* Ca2HgCuP2 in No. 187: HSE06 volume 21.1 Å³ per atom
* RbLiS in No. 129: PBEsol volume 22.9 Å³ per atom; vs expt.: volume 23.67 Å³/atom (diffraction)
* La2ZnPdO6 in No. 148: r2SCAN+rVV10 volume 12.2 Å³ per atom
* V3GaO8 in No. 8, ε_[010] = -2.4%, uniaxial: r2SCAN+D3(BJ) volume 11.1 Å³ per atom
* AgAl3 in No. 63: EAM (force field) volume 16.7 Å³ per atom
* δ-Pd2Al3: LDA volume 15.4 Å³ per atom
* tetragonal strontium titanate in No. 140, ε_[100] = +2%, uniaxial: r²SCAN volume 12.0 Å³ per atom; vs expt.: unstrained SrTiO3 (I4/mcm): volume 11.84 Å³/atom (diffraction)
* BiInO3 (bismuth indate) in No. 161: PBEsol volume 14.3 Å³ per atom; vs expt.: BiInO3 (Pna21): volume 13.99 Å³/atom (diffraction)
* Ta4Pt in No. 69: PBEsol volume 17.1 Å³ per atom
* Hf2Mo in P-3m1: BEEF-vdW volume 19.7 Å³ per atom
* Cu2SnBr6 in No. 148, at a pressure of 8 GPa: LDA+U volume 20.2 Å³ per atom
* Ta3TeS in Cmcm: HSE06+D3(BJ) volume 19.0 Å³ per atom
* Se2S in C2: MACE-MPA-0+D3(BJ) (machine-learned potential) volume 27.8 Å³ per atom
* SrLaZn2Si2 in No. 164: MACE-MPA-0 (machine-learned potential) volume 23.3 Å³ per atom
* Au4Si in No. 121: PBEsol volume 17.6 Å³ per atom
* LaAlCO in No. 166: r²SCAN volume 15.4 Å³ per atom
* Cs2GeCl2I2 in No. 139: PBEsol volume 37.5 Å³ per atom
* KHF2 (potassium bifluoride) in No. 166: SevenNet-0 (machine-learned potential) volume 17.9 Å³ per atom; vs expt.: KHF2 (I4/mcm): volume 13.68 Å³/atom (diffraction)
* MoNiAl in No. 74: SOGGA volume 12.8 Å³ per atom
* ordered Hg0.5Zn0.5SnS2 in No. 12: PBEsol volume 21.4 Å³ per atom
* SrSbAsO6 in P312: PBEsol volume 13.6 Å³ per atom
* Cd3GeI8 in No. 166: r2SCAN+rVV10 volume 35.9 Å³ per atom
* defect chalcopyrite zinc thiogallate: BEEF-vdW volume 21.8 Å³ per atom
* Al3BAs4 in Amm2: MACE-MPA-0+D3(BJ) (machine-learned potential) volume 20.5 Å³ per atom